DFT results

| formula | symmetry | system | experimental value | theory | remark | result |
|---|---|---|---|---|---|---|
| CoAg3Cu2 | P4mm | at 4.5 GPa | - | SCAN | - | magnetic moment 0.29 μB/atom |
| WMo3SeTe7 | P3m1 | +1.5% biaxial strain in the (0001) plane | - | PBE0@PBE | - | theoretical Eg 1.47 eV |
| YSc4InN6 | P4mm | - | - | PET-OMat-S (machine-learned potential) | without LO-TO splitting | highest Γ-point phonon frequency 627 1/cm |
| PtSe2 | - | sheet | - | HSE06 | - | theoretical Eg 1.95 eV |
| Hf2ZrNbN4 | P3m1 | at 5 GPa | - | PBEsol | - | density of states within about 0.2 eV of the Fermi energy 0.471 states/eV per atom |
| TiHfCo2Si2 | P21/m | - | - | PET-OMat-S (machine-learned potential) | - | modulus of rigidity (Hill average) 93.94 GPa; E_VRH 238.9 GPa |
| RuBi2FeO6 | C2/m | - | - | SCAN | doubtful | magnetic moment 0.32 μB/atom |
| Co4Cu | Cm | -2% uniaxial strain along [100] | - | MEAM (force field) | - | E_strained − E_unstrained 3.317 meV/atom; tension-positive uniaxial stress -4.737 GPa |
| Cs2S | P63/mmc | on the lattice of Cs2Se | - | PBE | - | theoretical Eg (direct) 1.788 eV |
| full-Heusler MnNi2Sn | - | - | - | MACE-MPA-0 (machine-learned potential) | - | bulk modulus B 146 GPa |
| Au3CuSn4 | Pmma | - | - | revPBE | - | density of states within about 0.4 eV of the Fermi energy 0.360 states/eV per atom |
| CrSe | P63mc | - | CrSe (P63/mmc): ordered moment 2.9 μB (powder, for Cr, in the basal plane, neutron diffraction) | r2SCAN | - | density of states within about 0.2 eV of the Fermi energy 0.689 states/eV per atom; mean Fermi speed 3.194 10⁵ m/s; spin polarization near the Fermi level 100 %; maximum spin magnetic moment on a single atom 3.871 μ_B |
| HgMnV3O10 | C2/m | - | - | r2SCAN | - | magnetic moment 0.20 μB/atom |
| ScInAlN3 | Cm | - | - | PBE0 | - | theoretical Eg 3.86 eV |
| hcp Cd | - | - | - | PET-OMat-S (machine-learned potential) | doubtful: it relaxed to a cell whose proportions differ from the given one's by over 8% | lowest zone-center optical phonon frequency (negative if imaginary) 35.01 1/cm |
| CaMnGe2O7 | Ama2 | - | - | PBE+U | - | maximum spin magnetic moment on a single atom 2.820 μ_B |
| Ge3P4 | Fd-3m | - | - | PBEsol | doubtful: it includes the strain energy of another functional's geometry | E_form 0.23 eV/atom |
| RhCuAl2 | P4/mmm | - | - | PBEsol | - | bulk modulus B 166 GPa |
| cubic perovskite EuTiO3 | - | -1.2% biaxial strain in the (110) plane | unstrained EuTiO3 (Pm-3m): volume 11.91 Å³/atom (diffraction) | SevenNet-0 (machine-learned potential) | - | volume 12.0 Å³ per atom |
| alpha-ZrSi | Pnma | +1.5% biaxial strain in the (010) plane, other dimensions held | - | optB88-vdW | - | density of states within about 0.2 eV of the Fermi energy 0.281 states/eV per atom |
| Cd3SnTe4 | Imma | - | - | PET-OMAD-S (machine-learned potential) | - | volume 27.8 Å³ per atom |
| YSc2N3 | Immm | at 6 GPa | - | rev-vdW-DF2 | - | volume 12.1 Å³ per atom |
| SnHfS4 | P3m1 | on the lattice of SnPtS4 | - | PBE+D3(BJ) | - | directionally averaged hole effective mass (harmonic mean) 0.531 m_0 |
| InNaSe | P4/mmm | - | - | PBE | - | crystallographic density Dx 3.756 g/cm^3; nearest-neighbor distance averaged over all atoms 2.829 Å; lattice constant a 4.157 Å; lattice parameter c 5.546 Å; ⟨dNN⟩ (Se site, 6-fold coordination) 2.884 Å |
| Sn2Pd | I4/mmm | - | - | rev-vdW-DF2 | - | lowest zone-center optical phonon frequency (negative if imaginary) 58.70 1/cm |
| K2NiZnF6 | P4/mmm | - | - | PBE+U | - | lattice constant a 4.095 Å; lattice parameter c 8.207 Å |
| NiCo2B | Pnma | +2.25% biaxial strain in the (001) plane | - | PBEsol | - | distance from Ni to its farthest first-shell neighbor 2.062 Å; lattice strain Δd/d0 of the (001) planes -2.364 % |
| Cu3Sn | P63/mmc | - | Cu3Sn (Cmcm): volume 14.27 Å³/atom (293 K, diffraction) | PBEsol | - | volume 13.8 Å³ per atom |
| Ba3ZrTi2O9 | Cmmm | +1.5% uniaxial strain along [100] | - | rigid-ion Morse (force field) | - | E_strained − E_unstrained 2.378 meV/atom; tension-positive uniaxial stress 3.738 GPa |
| Hg5ZnS5Se | P2 | on the lattice of Cd5ZnS5Se | - | PBEsol | - | nearest-neighbor distance averaged over all atoms 2.446 Å; ⟨dNN⟩ (Hg site, 4-fold coordination) 2.550 Å |
| Lu2Ni3Si5 | Ibam | - | - | PBE | - | E_form -0.75 eV/atom |
| ZrWS4 | P-6m2 | +2% biaxial strain in the (0001) plane | - | GFN1-xTB (tight binding) | doubtful: it relaxed to a cell whose proportions differ from the given one's by over 8% | volume 19.6 Å³ per atom |